Computed values

orthorhombic Mg3Hf2TiIr3Ga3 in Imm2, #44, +2.4% biaxial strain parallel to (001) by r²SCAN (remark: without LO-TO splitting) -> highest-frequency Γ mode without LO–TO splitting 354 cm^-1
tetragonal CaCuTeF in P4/nmm, #129, (001) in-plane biaxial strain of +1.5%, no out-of-plane cell relaxation by HSE06 (remark: without LO-TO splitting) -> highest-frequency Γ mode without LO–TO splitting 268 cm^-1
cubic NbW3 in Fm-3m, #225 by r²SCAN (remark: without LO-TO splitting) -> highest-frequency Γ mode without LO–TO splitting 248 cm^-1
cubic MgRuPdIn in F-43m, #216, -1.6% biaxial strain parallel to (111) by PET-OMAD-S (machine-learned potential) (remark: without LO-TO splitting) -> highest-frequency Γ mode without LO–TO splitting 296 cm^-1
orthorhombic PdCd in Pnma, #62 by r²SCAN (remark: without LO-TO splitting) -> highest-frequency Γ mode without LO–TO splitting 180 cm^-1
tetragonal Sc2NiAl8 in P4/mmm, #123 by PBEsol (remark: without LO-TO splitting) -> highest-frequency Γ mode without LO–TO splitting 385 cm^-1
rhombohedral InTe (indium monotelluride) in R3m, #160, -1.5% biaxial strain parallel to (0001) by rev-vdW-DF2 (remark: without LO-TO splitting) -> highest-frequency Γ mode without LO–TO splitting 200 cm^-1
tetragonal NaAlSiSe4 in I-4, #82, with the lattice vectors of AgAlSiSe4 by PBEsol (remark: without LO-TO splitting) -> highest-frequency Γ mode without LO–TO splitting 435 cm^-1
hexagonal FeSi (iron monosilicide) in P6/mmm, #191 by r²SCAN (remark: without LO-TO splitting) -> highest-frequency Γ mode without LO–TO splitting 459 cm^-1; vs lab value: FeSi (cubic B20, P213): highest zone-centre phonon = 454 cm⁻¹ (single crystal, 4 K, far-infrared reflectivity)
hexagonal MgHgO2 in P6_3/mmc, #194 by PET-OMAD-S (machine-learned potential) (remark: without LO-TO splitting) -> highest-frequency Γ mode without LO–TO splitting 748 cm^-1
rhombohedral Al5PBi2Sb2 in R3m, #160, -0.8% biaxial strain parallel to (0001) by r²SCAN (remark: without LO-TO splitting) -> highest-frequency Γ mode without LO–TO splitting 420 cm^-1
BaTa2O6 in P-31m by HSE06 (remark: without LO-TO splitting) -> highest-frequency Γ mode without LO–TO splitting 786 cm^-1
tetragonal Hf3Co in P4/mmm, #123 by SevenNet-0 (machine-learned potential) (remark: doubtful: it relaxed to a cell whose proportions differ from the given one's by over 8%; without LO-TO splitting) -> highest-frequency Γ mode without LO–TO splitting 106 cm^-1
Mg3Zn2O5 in C2/m, -1.5% biaxial strain in the (010) plane by PBEsol (remark: without LO-TO splitting) -> highest-frequency Γ mode without LO–TO splitting 564 cm^-1
trigonal CaAu2AgZn2 in P-3m1, #164, (0001) in-plane biaxial strain of -3%, no out-of-plane cell relaxation by HSE06 (remark: without LO-TO splitting) -> highest-frequency Γ mode without LO–TO splitting 204 cm^-1
Ga7AlN5As3 in P3m1, -1.5% biaxial strain in the (0001) plane by SevenNet-0 (machine-learned potential) (remark: without LO-TO splitting) -> highest-frequency Γ mode without LO–TO splitting 465 cm^-1
NiPtAl2 in P4/mmm, +1.6% uniaxial strain along [001] by GAM (remark: without LO-TO splitting) -> highest-frequency Γ mode without LO–TO splitting 351 cm^-1
Ni2HfGe2 in I4/mmm by MACE-MPA-0 (machine-learned potential) (remark: without LO-TO splitting) -> highest-frequency Γ mode without LO–TO splitting 282 cm^-1
cubic Ca2RuH6 in Fm-3m, #225 by PBEsol (remark: without LO-TO splitting) -> highest-frequency Γ mode without LO–TO splitting 1825 cm^-1
MgCdGe2P3As in P1 by r²SCAN (remark: without LO-TO splitting) -> highest-frequency Γ mode without LO–TO splitting 379 cm^-1
trigonal GaAl3N3As in P3m1, #156, -1.6% biaxial strain parallel to (0001) by r²SCAN (remark: without LO-TO splitting) -> highest-frequency Γ mode without LO–TO splitting 739 cm^-1
tetragonal FePdPt2 in P4/mmm, #123, +1.5% [110] uniaxial strain, lateral dimensions fixed by EAM (force field) (remark: without LO-TO splitting) -> highest-frequency Γ mode without LO–TO splitting 218 cm^-1
rhombohedral CsLuS2 in R-3m, #166 by r²SCAN (remark: without LO-TO splitting) -> highest-frequency Γ mode without LO–TO splitting 284 cm^-1
rhombohedral BaCdSe2O6 in R-3, #148, with the lattice vectors of BaSrSe2O6 by PBEsol (remark: without LO-TO splitting) -> highest-frequency Γ mode without LO–TO splitting 743 cm^-1
Y2RuNiZn in Imm2, +1% biaxial strain in the (001) plane by MACE-MPA-0 (machine-learned potential) (remark: without LO-TO splitting) -> highest-frequency Γ mode without LO–TO splitting 188 cm^-1
orthorhombic Hf2CrN3 in Immm, #71, +1.5% biaxial strain parallel to (001) by PBEsol (remark: without LO-TO splitting) -> highest-frequency Γ mode without LO–TO splitting 615 cm^-1
Al7As4Sb3 in R3m, on the lattice of Al7P4Sb3 by SevenNet-0 (machine-learned potential) (remark: without LO-TO splitting) -> highest-frequency Γ mode without LO–TO splitting 366 cm^-1
hexagonal In2Sb in P6_3/mmc, #194 by r²SCAN (remark: without LO-TO splitting) -> highest-frequency Γ mode without LO–TO splitting 110 cm^-1
cubic Rb2NaCaF6 in Fm-3m, #225, under an applied pressure of 3 GPa by HISS (remark: without LO-TO splitting) -> highest-frequency Γ mode without LO–TO splitting 441 cm^-1
hexagonal close-packed titanium, uniaxial strain ε = -1% along [11-20] by PBEsol (remark: without LO-TO splitting) -> highest-frequency Γ mode without LO–TO splitting 190 cm^-1
Zn5S4Te in R3m, at 1.5 GPa by r²SCAN (remark: without LO-TO splitting) -> highest-frequency Γ mode without LO–TO splitting 348 cm^-1
orthorhombic Cd2Zn3S3Se2 in Imm2, #44, +2% biaxial strain parallel to (010) by PBEsol (remark: without LO-TO splitting) -> highest-frequency Γ mode without LO–TO splitting 298 cm^-1